{"compound": "W3Ge4", "space_group": "I4/mmm", "method": "SevenNet-0 (machine-learned potential)", "remark": "without LO-TO splitting", "maximum zone-center phonon frequency (no LO-TO splitting) [1/cm]": 199}
{"compound": "Co6Sn3TiV2", "space_group": "Immm", "system": "at p = 4 GPa", "method": "r2SCAN", "remark": "without LO-TO splitting", "maximum zone-center phonon frequency (no LO-TO splitting) [1/cm]": 284}
{"compound": "CaAl2S4", "space_group": "I422", "method": "LDA", "remark": "without LO-TO splitting", "maximum zone-center phonon frequency (no LO-TO splitting) [1/cm]": 515}
{"compound": "K3NbO4", "space_group": "I4/mmm", "method": "PBEsol", "remark": "without LO-TO splitting", "maximum zone-center phonon frequency (no LO-TO splitting) [1/cm]": 756}
{"compound": "CdPbSe2", "space_group": "Pmc21", "method": "PET-OMAD-S (machine-learned potential)", "remark": "without LO-TO splitting", "maximum zone-center phonon frequency (no LO-TO splitting) [1/cm]": 191}
{"compound": "tetragonal molybdenum digermanide", "system": "under uniaxial strain of -3.6% in the [100] direction", "method": "HSE06", "remark": "without LO-TO splitting", "maximum zone-center phonon frequency (no LO-TO splitting) [1/cm]": 279}
{"compound": "B2NNi2Sr", "space_group": "I4/mmm", "method": "HSE06", "remark": "without LO-TO splitting", "maximum zone-center phonon frequency (no LO-TO splitting) [1/cm]": 1219}
{"compound": "Mn2GaBi3", "space_group": "P-4m2", "method": "HSE06", "remark": "without LO-TO splitting", "maximum zone-center phonon frequency (no LO-TO splitting) [1/cm]": 143}
{"compound": "AgOScSe", "space_group": "P4/nmm", "method": "MACE-MPA-0 (machine-learned potential)", "remark": "without LO-TO splitting", "maximum zone-center phonon frequency (no LO-TO splitting) [1/cm]": 478}
{"compound": "GaIn3Se2Te2", "space_group": "R3m", "system": "[1-100]–[11-20] shear strain: +0.75%", "method": "PET-MAD-S 1.6+D3(BJ) (machine-learned potential)", "remark": "without LO-TO splitting", "maximum zone-center phonon frequency (no LO-TO splitting) [1/cm]": 248}
{"compound": "BiO2Y2", "space_group": "I4/mmm", "system": "(100) in-plane biaxial strain of -2.4%", "method": "HSE06", "remark": "without LO-TO splitting", "maximum zone-center phonon frequency (no LO-TO splitting) [1/cm]": 550}
{"compound": "sodium hydrogen sulfide (NaHS)", "space_group": "I4/m", "system": "(001) in-plane biaxial strain of +1.2%", "method": "r2SCAN", "remark": "without LO-TO splitting", "maximum zone-center phonon frequency (no LO-TO splitting) [1/cm]": 2543}
{"compound": "dibarium nitride (Ba2N)", "space_group": "P4/nmm", "system": "with the lattice vectors of Ba2O", "method": "PET-MAD-S 1.6 (machine-learned potential)", "remark": "without LO-TO splitting", "maximum zone-center phonon frequency (no LO-TO splitting) [1/cm]": 510}
{"compound": "RbRhTe2", "space_group": "R-3m", "method": "r2SCAN", "remark": "without LO-TO splitting", "maximum zone-center phonon frequency (no LO-TO splitting) [1/cm]": 193}
{"compound": "AgBiCu2", "space_group": "Pmmn", "method": "PET-OMat-S (machine-learned potential)", "remark": "without LO-TO splitting", "maximum zone-center phonon frequency (no LO-TO splitting) [1/cm]": 188}
{"compound": "MgPt5", "space_group": "Cmmm", "system": "under uniaxial strain of +1.5% in the [100] direction", "method": "HSE06", "remark": "without LO-TO splitting", "maximum zone-center phonon frequency (no LO-TO splitting) [1/cm]": 289}
{"compound": "hexagonal close-packed ruthenium", "system": "under uniaxial strain of -1% in the [1-100] direction", "method": "r2SCAN", "remark": "without LO-TO splitting", "maximum zone-center phonon frequency (no LO-TO splitting) [1/cm]": 257}
{"compound": "InOSr3", "space_group": "Pm-3m", "system": "(001) in-plane biaxial strain of +2%", "method": "HSE06", "remark": "without LO-TO splitting", "maximum zone-center phonon frequency (no LO-TO splitting) [1/cm]": 273}
{"compound": "MnPbPd2", "space_group": "Fm-3m", "system": "(001) in-plane biaxial strain of +1.2%", "method": "r2SCAN", "remark": "without LO-TO splitting", "maximum zone-center phonon frequency (no LO-TO splitting) [1/cm]": 157}
{"compound": "HgMg2Se6Zn3", "space_group": "P3m1", "method": "PET-OMat-S (machine-learned potential)", "remark": "without LO-TO splitting", "maximum zone-center phonon frequency (no LO-TO splitting) [1/cm]": 312}
{"compound": "Cu3Sn", "space_group": "P63/mmc", "system": "(11-20) in-plane biaxial strain of +1.5%", "method": "HSE06", "remark": "without LO-TO splitting", "maximum zone-center phonon frequency (no LO-TO splitting) [1/cm]": 196}
{"compound": "CHfMoN", "space_group": "P31m", "method": "PBEsol", "remark": "without LO-TO splitting", "maximum zone-center phonon frequency (no LO-TO splitting) [1/cm]": 807}
{"compound": "rock-salt indium monoselenide", "experimental value": "InSe (gamma (layered), R3m): highest zone-centre phonon 227 cm⁻¹ (Raman)", "method": "PET-OMAD-S (machine-learned potential)", "remark": "without LO-TO splitting", "maximum zone-center phonon frequency (no LO-TO splitting) [1/cm]": 100}
{"compound": "K2GeH6", "space_group": "P-3m1", "system": "on the lattice of K2SiH6", "method": "r2SCAN", "remark": "without LO-TO splitting", "maximum zone-center phonon frequency (no LO-TO splitting) [1/cm]": 1731}